Calculated properties

B2 CdCa (Pm-3m, no. 221); MACE-MPA-0 (machine-learned potential); V/N 28.6 Å^3/atom
Y4In3Cu (Im-3m); DFT-r2SCAN; K0 66 GPa
aluminum orthotantalate (C2/c, no. 15), (010) surface plane, 5.0 Å thick film; DFT-PBEsol; surface energy per unit area 1.75 J/m2
diindium pentatelluride (I4/m, no. 87); DFT-PBEsol; direction-averaged hole mass mh (harmonic mean) 0.291 mₑ; Hill shear modulus 15.26 GPa; aggregate Young's modulus Y (VRH) 36.38 GPa; single-crystal elastic constant C11 42.34 GPa; single-crystal elastic constant C12 3.50 GPa; single-crystal elastic constant C13 8.45 GPa
ordered In0.5Ga0.5Se (R3m, no. 160), 2D slab, 1 ML; PET-OMAD-S+D3(BJ) (machine-learned potential); energy of cleavage 0.49 J/m2
Ta4V (Fmmm), (010) surface, 9.2 Å film; DFT-PBEsol; average nearest-neighbor distance 2.688 Å; slab thickness between the outermost nuclei 6.792 Å; shortest interatomic distance d_min 2.555 Å
B6C3SeS2, Sb dopant on a S site in a sheet, site fraction 1/6; PBE+D3(BJ) (remark: doubtful: the moment doesn't fit the electron count, so bands are partly filled on this k-mesh); net spin magnetisation per cell 0.555 μ_B; largest local magnetic moment (spin contribution) 0.081 μ_B
tantalum(IV) carbide (P3m1, no. 156), neutral Ta self-interstitial, supercell size: 30 atoms, chemical potential limit: C-rich; WC (remark: doubtful: it includes the strain energy of another functional's geometry); formation energy 0.84 eV
ordered Mg0.25Cd0.25Zn0.5O (Amm2, no. 38); SevenNet-l3i5 (machine-learned potential); V/N 14.1 Å^3/atom
GaAl2NP2 (I-4m2), (100) surface, 5.5 Å film; HSE06@PBE; ionization energy 5.37 eV
Ta3CN2 (Amm2, no. 38); PET-MAD-S 1.6 (machine-learned potential); V/N 11.7 Å^3/atom
ordered Sc0.875In0.125N (C2/m, no. 12), Y dopant on a Sc site (site 4 of 4), site fraction 1/21; PET-MAD-S 1.6 (machine-learned potential); energy of substitution 0.82 eV
Sr4As2O (I4/mmm, no. 139), (100) surface plane, 12.0 Å thick film; DFT-PBEsol; average nearest-neighbor distance 2.712 Å; slab thickness between the outermost nuclei 10.11 Å; shortest interatomic distance d_min 2.409 Å
TaVO5 (Pmc21); PBE0; theoretical Eg 3.47 eV
AlMg3BS6 (Pmn21, no. 31); PET-MAD-S 1.6 (machine-learned potential); vt (polycrystal) 3.333 km s⁻¹; Debye temperature ΘD from the average sound velocity 411.0 K
SnHfO4, (010)-cut slab, ~7 Å thick ({100} of the parent tetragonal lattice), outermost O replaced by Se; optB88-vdW; ionization energy 5.90 eV
ScCdInO4 (R3m), (11-20) surface, 6.8 Å film; DFT (LDA); surface energy per unit area 1.19 J/m2
rock-salt InN (Fm-3m), (001) surface, 11.6 Å film; rev-vdW-DF2 (remark: doubtful); WF 4.49 eV
Nb3CN2 (Amm2, no. 38); PET-OMat-S (machine-learned potential); V/N 11.9 Å^3/atom
delafossite CuLaO2 (R-3m, no. 166); SevenNet-l3i5 (machine-learned potential); V/N 18.3 Å^3/atom [experimental value: volume = 18.10 Å³/atom (diffraction)]
NiCo2Si6 (P-3m1, no. 164), (10-10) surface plane, 6.5 Å thick film; DFT-PBEsol; WF 4.91 eV
ordered Ge0.75Si0.25O2 (C2/m, no. 12); DFT-PBEsol; V/N 9.0 Å^3/atom
In4Te2SeS (Pm), sheet, 1 layer; r²SCAN+SOC; ionization energy 5.81 eV
VTa2 (I4/mmm, no. 139), (110) surface plane, 6.7 Å thick film; DFT-PBE; near-Fermi-level density of states (DOS, window half-width ≈ 0.2 eV) 1.299 states/eV per atom
WC-type niobium(III) nitride (P-6m2, no. 187), (11-20) surface plane, 4.4 Å thick film; SevenNet-0 (machine-learned potential); surface energy per unit area 2.12 J/m2
Li2HCl (R-3m, no. 166); DFT-PBEsol; lowest zone-center optical phonon frequency (negative if imaginary) 219.4 cm^-1
barium tungsten oxide (C2/c, no. 15), Cl dopant on an O site, site fraction 1/16; DFT-PBEsol (remark: doubtful: it relaxed to a cell whose proportions differ from the given one's by over 8%); theoretical maximum gap around the Fermi energy 2.974 eV; theoretical energy of the lowest unoccupied state relative to the highest occupied state 0.760 eV
GaNi3 (Pm-3m, no. 221), (111) surface plane, 8.1 Å thick film; PBE+D2; WF 4.80 eV
c-elemental silicon, (111) surface plane, slab thickness 15.7 Å, H-passivated; DFT-PBE; electron affinity 3.83 eV
Zn2BVAs4 (I-4, no. 82); DFT-PBEsol (remark: without LO-TO splitting); ω_max(Γ) 565 cm^-1
InBi2SbTe6, Pb dopant on a Bi site (site 1 of 2) in a sheet, site fraction 1/4; HSE03 (remark: doubtful); theoretical maximum gap around the Fermi energy 0.568 eV; net spin magnetisation per cell 0.499 μ_B; largest local magnetic moment (spin contribution) 0.053 μ_B
zincblende aluminium arsenide (F-43m, no. 216), neutral As antisite on the Al site, cell size N_atoms = 54; DFT-PBE; theoretical maximum gap around the Fermi energy 0.362 eV; theoretical energy of the lowest unoccupied state relative to the highest occupied state 0.362 eV [experimental value: undoped AlAs (F-43m): band gap = 2.16 eV (298 K)]